Computed values

We ran PET-MAD-S 1.6 (machine-learned potential) on Mo1 N3 Ti2 (I4/mmm) and found that its heat of formation is -1.39 eV/atom. We ran DFT (PBE) on Bi1 Ga1 Ge1 Se4 (I-4m2) and found that its density ρ is 6.215 g/cm3, its ⟨dNN⟩ is 2.741 Å, its unit cell dimension a is 5.720 Å, its unit-cell parameter c is 10.90 Å and its first-shell ⟨d⟩ at the Se site is 2.834 Å. When SrGe2 (I4/mmm) is calculated with MACE-MPA-0 (machine-learned potential), the cell volume per atom is 29.4 Å^3/atom. Measurements on SrGe2 (P-3m1) find a volume of 25.11 Å³/atom (diffraction). When SiC (P63/mmc) (+1% uniaxial strain along [11-20]) is calculated with DFT (PBE), the unit-cell parameter c is 4.753 Å, the density ρ is 3.891 g/cm3, the ⟨dNN⟩ is 2.036 Å, the shortest C nearest-neighbour distance is 2.036 Å, the first-shell C bond distance (max.) is 2.050 Å and the mean transverse strain ε_trans is -0.116 %. In the lab, unstrained SiC (4H, P63mc) shows a density of 3.2 g/cm³. We ran DFT (PBEsol) on Ba1 C1 Cl1 N1 S1 (P21/m) (remark: doubtful: it includes the strain energy of another functional's geometry) and found that its heat of formation is -1.12 eV/atom. We ran MACE-MPA-0 (machine-learned potential) on Co1 La1 Mn1 (Imma) and found that its cell volume per atom is 17.8 Å^3/atom. When Ag2TaNbO6 (Amm2) is calculated with revPBE, the minimum optical phonon frequency ω_min at the Γ point (imaginary modes negative) is 36.17 1/cm. We ran DFT-LDA on rock-salt TiC and found that its density of states within about 0.2 eV of the Fermi energy is 0.154 states/eV per atom and its mean magnitude of the group velocity on the Fermi surface is 5.536 10⁵ m/s. When Mn3 Sn2 V3 (P-6m2) (-0.8% biaxial strain in the (0001) plane) is calculated with PET-OMat-S (machine-learned potential), the energy relative to the unstrained structure is 1.256 meV atom⁻¹ and the ⟨σ∥⟩ (tension positive) is -1.750 GPa. We ran DFT (PBEsol) on Si5C4Sn (R3m) (at 20 GPa) and found that its density of states within about 0.2 eV of the Fermi energy is 0.261 states/eV per atom. We ran DFT (PBE) on Na1 Pd2 (P63/mmc) (+1.2% biaxial strain in the (0001) plane) and found that its strain along the (0001) plane normal is -0.770 %. When Mo7 Ti1 (P2/m) is calculated with PET-OMAD-S (machine-learned potential) (remark: without LO-TO splitting), the ω_max(Γ) is 275 1/cm. We ran DFT (PBE) on C2 Ni5 V3 (P4/mbm) and found that its unit cell dimension a is 8.234 Å and its unit-cell parameter c is 3.030 Å. When Zn3GeO4 (R3m) is calculated with rev-vdW-DF2 (remark: doubtful: the gap is so narrow that the bands may be inverted), the electron effective mass m* is 0.17 m₀. When Ce2SbBi (R-3m) is calculated with PET-OMat-S (machine-learned potential), the heat of formation is -0.93 eV/atom. We ran DFT-LDA on Nb1 Re1 S2 Se2 (P3m1) (remark: doubtful: it includes the strain energy of another functional's geometry) and found that its heat of formation is -0.69 eV/atom. When Co1 Ni1 Si2 (Pmn21) is calculated with DFT (PBEsol), the density of states within about 0.2 eV of the Fermi energy is 0.333 states/eV per atom. We ran DFT (PBE) on Pb1 S1 Se1 Sn1 (R3m) and found that its heat of formation is -0.48 eV/atom. We ran PBE0@PBE on Ga1 Li1 O4 Si1 (C2/m) (at 4 GPa) and found that its computed direct gap Eg,dir is 6.439 eV. When alpha-cristobalite-like CO2 (P41212) (-3.6% biaxial strain in the (001) plane, other dimensions held) is calculated with r2SCAN meta-GGA, the orientationally averaged effective hole mass (harmonic average) is 1.362 m₀, the energy relative to the unstrained structure is 29.47 meV atom⁻¹ and the ⟨σ∥⟩ (tension positive) is -17.07 GPa. When SmMnS2Br (Pnma) is calculated with DFT (PBE), the heat of formation is -1.67 eV/atom. We ran DFT (PBEsol) on tetragonal ZrO2 (at 8 GPa) (remark: without LO-TO splitting) and found that its ω_max(Γ) is 678 1/cm. Experiment gives ZrO2 (tetragonal, P42/nmc) at ambient pressure a highest zone-centre phonon of 648 cm⁻¹ (powder, Raman spectroscopy). We ran DFT (PBEsol) on an atomically thin sheet of Ga4 In2 S3 Se3 (remark: doubtful) and found that its electron affinity χ is 4.06 eV. When NaPbI3 (Pm-3m) is calculated with DFT (PBE), the cell volume per atom is 51.4 Å^3/atom. When wurtzite InAs (P63mc) (+3% biaxial strain in the (0001) plane) is calculated with DFT-LDA, the energy relative to the unstrained structure is 17.53 meV atom⁻¹ and the ⟨σ∥⟩ (tension positive) is 3.349 GPa. When wurtzite ZnSe (P63mc) is calculated with MACE-MPA-0 (machine-learned potential), the cell volume per atom is 23.8 Å^3/atom. In the lab, it shows a volume of 22.39 Å³/atom (diffraction). When rock-salt YSb is calculated with DFT (PBEsol), the cell volume per atom is 28.6 Å^3/atom. As measured, it has a volume of 29.28 Å³/atom (diffraction). When Al2 Hf1 O6 Sr1 (R32) (at 12 GPa) is calculated with HSE06@PBE, the computed band gap is 5.85 eV. When H1 Li2 N1 (R3m) is calculated with r2SCAN+rVV10, the computed band gap is 3.19 eV. We ran DFT (PBE) on antiferrodistortive SrTiO3 (-1.5% biaxial strain in the (001) plane) and found that its computed band gap is 2.11 eV. In the lab, unstrained SrTiO3 (perovskite, I4/mcm) shows a band gap of 3.22 eV (single crystal, 8 K, photoluminescence). We ran LDA (VWN) on Fe1 Ge1 Ni2 (P4/mmm) (-1% biaxial strain in the (001) plane) (remark: not the ground state) and found that its total magnetic moment per atom is 0.56 Bohr magnetons per atom. When Ge3 Si2 Sn3 (Cm) (at 1.5 GPa) is calculated with SCAN, the DOS(EF) is 0.020 states/eV per atom.